Calculated properties

## H2 Rb1 Si1 (C2)
r²SCAN results
computed electronic band gap: 2.48 eV

## rhombohedral BaBiO3 (R-3), +1.6% uniaxial strain along [0001]
LDA results
computed electronic band gap: 0.00 eV

## Mo2 Nb4 Ti3 (P-3m1)
HISS+SOC results
computed electronic band gap: 0.00 eV

## Mg2TiO4 (C2/m)
CAM-B3LYP results
computed electronic band gap: 7.50 eV

## NbRh2Al3 (P4/mmm), +2% biaxial strain in the (001) plane
r2SCAN+rVV10 results
computed electronic band gap: 0.00 eV

## BaPtBiO6 (P312), +1% uniaxial strain along [11-20], other dimensions held
AM05 results
computed electronic band gap: 0.00 eV

## Pt1 Rh1 W1 (P4/nmm)
HISS results
computed electronic band gap: 0.00 eV

## Si1 Sn3 Sr1 (Fmm2), constrained to the SrAlSn3 lattice
rVV10 results
computed electronic band gap: 0.00 eV

## BaSr (P-3m1)
r²SCAN results
computed electronic band gap: 0.00 eV

## Al3 Ba2 Ge1 (P-6m2)
HSE06 results
computed electronic band gap: 0.00 eV

## S1 Te7 Zn8 (P3m1)
GW (G₀W₀@PBE) results
computed electronic band gap: 1.89 eV

## cadmium aluminum sulfide (CdAl2S4) (R-3m), constrained to the MgAl2S4 lattice
r2SCAN+rVV10 results
computed electronic band gap: 1.78 eV
lab value: unstrained CdAl2S4 (I-4): band gap = 3.82 eV (single crystal, 295 K, transmittance and reflectance)

## rutile GeO2 (P42/mnm), +1.6% uniaxial strain along [110]
TASK results
computed electronic band gap: 3.04 eV
lab value: unstrained GeO2 (rutile, P42/mnm): band gap = 4.68 eV

## ruthenium ditelluride (RuTe2) (Pa-3), at p = 3 GPa
HSEsol results
computed electronic band gap: 0.64 eV
lab value: RuTe2 (Pa-3) at ambient pressure: band gap = 0.39 eV (single crystal, optical absorption)

## Ba2 Br2 Ca1 Cl1 Sb1 (P4/mmm)
HISS results
computed electronic band gap: 1.87 eV

## Al3 Rh1 S6 (R-3)
HSE06 results
computed electronic band gap: 1.94 eV

## Ga2 In2 P1 Sb3 (P3m1), under uniaxial strain of +1.6% in the [0001] direction
vdW-DF2 results
computed electronic band gap: 0.00 eV

## Sc3Cu2Zn (P4/mmm), +1% uniaxial strain along [110]
HSE06 results
computed electronic band gap: 0.00 eV

## Al1 Ga1 Se5 (I-4)
TM results
computed electronic band gap: 1.78 eV

## Ac1 Cs2 La1 S3 Se1 (Pm)
HSE06 results
computed electronic band gap: 3.28 eV

## Al4 In3 P7 (R3m), uniaxially strained by +3.6% along [1-100], zero transverse strain
HSE06 results
computed electronic band gap: 1.96 eV

## CaPdNiP2 (I-4m2), +1.2% uniaxial strain along [001]
HSE06 results
computed electronic band gap: 0.00 eV

## S1 Te3 Zn4 (Pmm2)
HSE06 results
computed electronic band gap: 1.90 eV

## Ag1 Al1 Au2 (P4/mmm), constrained to the Au2AgZn lattice
r²SCAN results
computed electronic band gap: 0.00 eV

## Mg1 Ru2 Ti1 (P4/mmm), constrained to the MgVRu2 lattice
WC results
computed electronic band gap: 0.00 eV

## Rh1 Sn2 (Fm-3m)
N12 results
computed electronic band gap: 0.00 eV
lab value: Rh1 Sn2 (C16, I4/mcm): band gap = 0 eV (a metal, no gap)

## IrRhZnAl (F-43m), -0.8% biaxial strain in the (110) plane
PBEsol results
computed electronic band gap: 0.00 eV

## aluminium antimonide (AlSb), uniaxially strained by +2% along [110], zero transverse strain
RS-DDH results
computed electronic band gap: 1.53 eV
lab value: unstrained AlSb (F-43m): band gap = 1.58 eV (indirect)

## Hg1 Mg1 S2 (P3m1), under uniaxial strain of +1.5% in the [1-100] direction
PBEsol results
computed electronic band gap: 0.52 eV

## P2 Pb1 Zn1 (P-4m2), constrained to the ZnSnP2 lattice
LDA results
computed electronic band gap: 0.00 eV

## As1 Ba1 O6 Rh1 (P312)
HISS results
computed electronic band gap: 2.41 eV

## Bi1 Cl6 In1 Rb2 (R3)
DD-RSH-CAM results
computed electronic band gap: 3.56 eV